Calculated properties

According to r2SCAN+U, ZnMo2O7 (P-42_1m) (no spin) has a cell volume per atom of 15.6 Å3/atom.

At the r2SCAN+rVV10 level, NaLiAc2O2Te2 (Pccm) shows a cell volume per atom of 24.2 Å3/atom.

According to r2SCAN+U+rVV10, V2OF8 (C2/c) has a cell volume per atom of 11.7 Å3/atom.

According to r2SCAN+U+rVV10, Cu(NO3)2 (copper nitrate) (Pbca) has a cell volume per atom of 11.2 Å3/atom. When Cu(NO3)2 (Pmn21) is measured, the volume is 12.92 Å³/atom (diffraction).

According to r2SCAN+rVV10, CsBeAlTe2Se (C222_1) has a cell volume per atom of 32.1 Å3/atom.

According to r2SCAN meta-GGA, Co16Al15B (Cmmm) has a cell volume per atom of 11.1 Å3/atom.

At the HSE06 hybrid DFT level, Ba3SrO4 (Pm-3m) shows a cell volume per atom of 20.2 Å3/atom.

According to r2SCAN meta-GGA, Al2BiSb (I-42d) has a cell volume per atom of 30.8 Å3/atom.

At the r2SCAN meta-GGA level, HoOs3B2 (P6/mmm) shows a cell volume per atom of 13.2 Å3/atom.

According to HSE06 hybrid DFT, SiC (Ima2) has a cell volume per atom of 10.4 Å3/atom. Experiment gives SiC (R3m) a volume of 10.34 Å³/atom (diffraction).

According to r2SCANh, BiCu24As7S32 (P-42m) has a cell volume per atom of 18.3 Å3/atom.

According to r2SCAN+U+rVV10, Li2CoO2 (P-3m1) has a cell volume per atom of 8.5 Å3/atom.

According to r2SCAN meta-GGA, Ti2BiN (Cmcm) has a cell volume per atom of 17.6 Å3/atom.

According to r2SCAN meta-GGA, KSr2NF2 (P-3m1) has a cell volume per atom of 18.8 Å3/atom.

At the r2SCAN meta-GGA level, Sc17HfZr7Al15C32 (Cm) shows a cell volume per atom of 12.4 Å3/atom.

At the r2SCAN meta-GGA level, CuBe3AlO5 (R3m) shows a cell volume per atom of 8.0 Å3/atom.

According to r2SCAN meta-GGA, CaAl2O4 (Pnma) has a cell volume per atom of 11.5 Å3/atom. Experiment gives CaAl2O4 (P21/c) a volume of 12.76 Å³/atom (diffraction).

At the HSE06 hybrid DFT level, SrO (P63/mmc) shows a cell volume per atom of 20.2 Å3/atom. As measured, SrO (Fm-3m) has a volume of 17.18 Å³/atom (diffraction).

According to r2SCAN+rVV10, PbIn4Te3 (I4/mcm) has a cell volume per atom of 30.5 Å3/atom.

According to r2SCAN meta-GGA, TiB4O2N4 (P3) has a cell volume per atom of 10.1 Å3/atom.

According to r2SCAN+rVV10, NaBa2La4Ni2Zn16Si2 (I4/mmm) has a cell volume per atom of 21.2 Å3/atom.

At the r2SCAN meta-GGA level, La3InO6 (P2_1/c) shows a cell volume per atom of 15.7 Å3/atom.

According to r2SCAN meta-GGA, LaNiO3 (P6_3/mmc) has a cell volume per atom of 11.3 Å3/atom. In experiments on LaNiO3 (R-3c), the volume is 11.25 Å³/atom (diffraction).

According to HSE06 hybrid DFT, Mg23RuMo8O48 (R3) has a cell volume per atom of 10.4 Å3/atom.